{"formula": "Au3CuSn4", "sg": "C2/m", "xc": "DFT-r2SCAN", "D(E) averaged from about 0.2 eV below to about 0.2 eV above E_F [states/eV per atom]": 0.308}
{"formula": "EuIn₂Bi₂", "sg": "#164", "xc": "PET-OMat-S (machine-learned potential)", "frequency of the lowest Γ-point optical mode (negative values denote imaginary frequencies) [cm⁻¹]": 37.61}
{"formula": "beta-tin nitride", "sg": "#176", "case": "(0001)-oriented surface, 8.6 Å film", "xc": "r²SCAN+rVV10", "calculated band gap [eV]": 0.28, "experiment": "bulk Sn3N4 (γ, spinel, Fd-3m): band gap = 1.55 eV"}
{"formula": "Ge₃C", "sg": "#160", "case": "(112̄0)-oriented surface, 7.3 Å film", "xc": "DFT-PBEsol", "work function Φ [eV]": 4.29}
{"formula": "Pd₅CdAs", "sg": "#123", "case": "point defect Zn_Pd (12-fold site), 20% Zn", "xc": "LAK", "D(E) averaged from about 0.4 eV below to about 0.4 eV above E_F [states/eV per atom]": 0.365}
{"formula": "Co₄CuAg₃", "sg": "#187", "xc": "EAM (force field)", "single-crystal elastic constant C44 [GPa]": 35.54, "max. Γ phonon freq. (computed cell) [cm⁻¹]": 248.1, "energy relative to the composition-weighted average of CoAg and CoCu in their P6̄m2 forms [meV atom⁻¹]": 18.66}
{"formula": "ScGaAl₂Se₆", "sg": "#146", "xc": "DFT-r2SCAN", "calculated largest energy gap near the Fermi level [eV]": 1.128, "calculated ε(lowest unoccupied) − ε(highest occupied) [eV]": 1.128}
{"formula": "SnGeNBr", "case": "sheet", "xc": "HSEsol", "IP [eV]": 5.75}
{"formula": "BaSrTiSnO₆", "sg": "#25", "case": "point defect Tiᵢ (q = 0), 30-atom cell", "xc": "DFT (LDA)", "calculated largest energy gap near the Fermi level [eV]": 2.872, "calculated ε(lowest unoccupied) − ε(highest occupied) [eV]": 0.039}
{"formula": "LaSO", "sg": "#64", "xc": "DFT-PBEsol", "calculated band gap [eV]": 1.37, "experiment": "band gap = 2.56 eV (powder, diffuse reflectance)"}
{"formula": "Sr2Pt2Cd", "sg": "Immm", "case": "(100) surface, 6.8 Å film", "xc": "DFT-PBEsol", "work function Φ [eV]": 3.19}
{"formula": "hexagonal diamond tin", "sg": "#194", "case": "(0001)-oriented surface, 11.4 Å film, hydrogen-capped", "xc": "DFT-PBEsol", "D(E) averaged from about 0.2 eV below to about 0.2 eV above E_F [states/eV per atom]": 0.028, "E_surf with the bulk solid and H₂ molecules as reference states [J/m²]": 0.373}
{"formula": "Cr₆CdGe", "sg": "#200", "case": "point defect Ge_Cd (q = 0), 32-atom cell", "xc": "DFT-PBE", "D(E) averaged from about 0.4 eV below to about 0.4 eV above E_F [states/eV per atom]": 0.766}
{"formula": "TiSeTe", "sg": "R3m", "case": "sheet, 2 layers", "xc": "PBE+D3(BJ)", "remark": "doubtful", "D(E) averaged from about 0.2 eV below to about 0.2 eV above E_F [states/eV per atom]": 0.465}
{"formula": "MgZn₅O₆", "sg": "#156", "case": "point defect V_Zn (q = 0) (site 5 of 5), 36-atom cell", "xc": "DFT-r2SCAN", "average nearest-neighbor outward relaxation at the defect site [Å]": 0.290, "largest atomic shift in the host crystal [Å]": 0.323}
{"formula": "MoRu₃", "sg": "#225", "xc": "DFT (LDA)", "magnetization M [μB per atom]": 0.00}